First-principles data

We ran DFT (PBEsol) on Pb<sub>4</sub>SSe<sub>2</sub>Te (space group No. 25) (under 4.5 GPa) and found that its volume is 26.9 Å³/atom.
In the lab, unstrained SiC (α, wurtzite, P63mc) shows an electron mass of 0.6 m_e. When 19H-carborundum ([0001] axis strained by +4.5%, remaining dimensions unchanged) is calculated with DFT (PBEsol), the mean electron effective mass is 0.41 m_e.
We ran RPBE on C15 V<sub>2</sub>Ta and found that its formation energy is -0.11 eV/atom.
When MoW<sub>3</sub>O<sub>12</sub> (space group No. 75) (-3% biaxial strain parallel to (001)) is calculated with HSE06@PBE, the calculated band gap is 2.65 eV.
When CoIrGeSi (space group No. 4) is calculated with r2SCAN meta-GGA, the lattice constant a is 4.592 Å, the lattice constant b is 4.723 Å, the lattice constant c is 4.757 Å, the density is 11.33 g/cm³, the mean distance to the nearest neighbour is 2.321 Å and the β of the conventional cell is 91.25 °.
When VPtSe4 (space group C2/m) (+2.4% biaxial strain in the (100) plane, other dimensions held) is calculated with PBE+D3(BJ), the calculated band gap is 0.00 eV.
We ran DFT (PBEsol) on VTaSe<sub>5</sub> (space group No. 107) (under 4 GPa) and found that its lattice constant a is 6.597 Å, its lattice constant c is 10.53 Å, its density is 4.541 g/cm³, its mean distance to the nearest neighbour is 2.277 Å and its mean distance from the Se site to its 2 nearest neighbours is 2.341 Å.
We ran rev-vdW-DF2 on PI3 (space group P63) and found that its mean electron effective mass is 0.77 m_e.
When Al<sub>6</sub>P<sub>3</sub>AsSb<sub>2</sub> (space group No. 6) (cell parameters taken from Ga<sub>6</sub>P<sub>3</sub>AsSb<sub>2</sub>) is calculated with revPBE, the calculated band gap is 0.70 eV.
We ran DFT (PBE) on CoPtPdMn (space group Pmmm) (-2.4% uniaxial strain along [010], other dimensions held) and found that its mean distance to the nearest neighbour is 2.652 Å, its shortest distance from Co to its first shell of neighbours is 2.652 Å and its longest distance from Co to its first shell of neighbours is 2.691 Å.
We ran DFT (PBEsol) on AgCu<sub>2</sub>F<sub>3</sub> (space group No. 164) and found that its volume is 11.9 Å³/atom.
When Ga<sub>5</sub>CoHf (space group No. 123) (+1% biaxial strain parallel to (001)) is calculated with PW91, the calculated band gap is 0.00 eV.
We ran MACE-MPA-0 (machine-learned potential) on ZnAu<sub>4</sub> (space group No. 166) (-2.4% biaxial strain parallel to (0001)) and found that its energy relative to the unstrained cell is 8.019 meV/atom and its mean in-plane stress, positive in tension is -3.238 GPa.
When Co<sub>9</sub>Fe (space group No. 38) (uniaxial [010] strain of -2%) is calculated with EAM (force field), the energy relative to the unstrained cell is 2.228 meV/atom and the uniaxial stress, positive in tension is -3.660 GPa.
Experiment gives PtCo (tetragonal, P4/mmm) a saturation moment per atom of 1.18 μB (low temperature). When PtCo (space group No. 166) is calculated with DFT (PBE), the net magnetic moment is 1.04 μB/atom.
When NiMnPtPdCo<sub>2</sub>Fe<sub>2</sub> (space group No. 160) (under 12 GPa) is calculated with DFT (PBE), the lattice constant a is 2.580 Å, the lattice constant c is 49.33 Å, the density is 11.29 g/cm³, the mean distance to the nearest neighbour is 2.470 Å, the shortest distance from Pd to its first shell of neighbours is 2.580 Å and the longest distance from Pd to its first shell of neighbours is 2.632 Å.
When SnMn<sub>3</sub> (space group No. 194) (+0.5% biaxial strain parallel to (0001)) is calculated with MACE-MPA-0 (machine-learned potential), the energy relative to the unstrained cell is 0.467 meV/atom and the mean in-plane stress, positive in tension is 0.985 GPa.
When Al<sub>3</sub>InP<sub>4</sub> (space group No. 160) (+1.5% biaxial strain parallel to (10-10)) is calculated with DFT (PBE), the calculated smallest direct gap is 1.616 eV.
We ran DFT (PBEsol) on W<sub>2</sub>NbTa (space group No. 216) and found that its density of states within about 0.2 eV of the Fermi level is 0.659 states/eV per atom, its mean Fermi velocity is 7.152 10⁵ m/s, its shear modulus (Hill average) is 79.88 GPa, its Young's modulus (Hill average) is 217.3 GPa, its elastic constant C11 is 399.1 GPa and its elastic constant C12 is 189.3 GPa.
When unstrained Y2Si2O7 (C2/m) is measured, the volume is 12.91 Å³/atom (100 K, diffraction). We ran PET-MAD-S 1.6+D3(BJ) (machine-learned potential) on beta-YPS (+3% biaxial strain parallel to (001)) and found that its volume is 13.2 Å³/atom.
When TiZrBa<sub>2</sub>O<sub>6</sub> (space group No. 123) (Pmm2 starting configuration) is calculated with MACE-MPA-0 (machine-learned potential), the volume is 14.2 Å³/atom.
We ran DFT-LDA on AlGa<sub>2</sub>ScIn<sub>2</sub>N<sub>6</sub> (space group No. 8) (uniaxial [001] strain of +0.5%) and found that its mean electron effective mass is 0.20 m_e.
When Li5PS4Cl2 (space group Amm2) (+1% biaxial strain in the (001) plane) is calculated with GW (G0W0 from PBE), the calculated smallest direct gap is 4.783 eV.
We ran DFT-LDA on Ti<sub>3</sub>TaS<sub>8</sub> (space group No. 164) and found that its calculated band gap is 0.00 eV.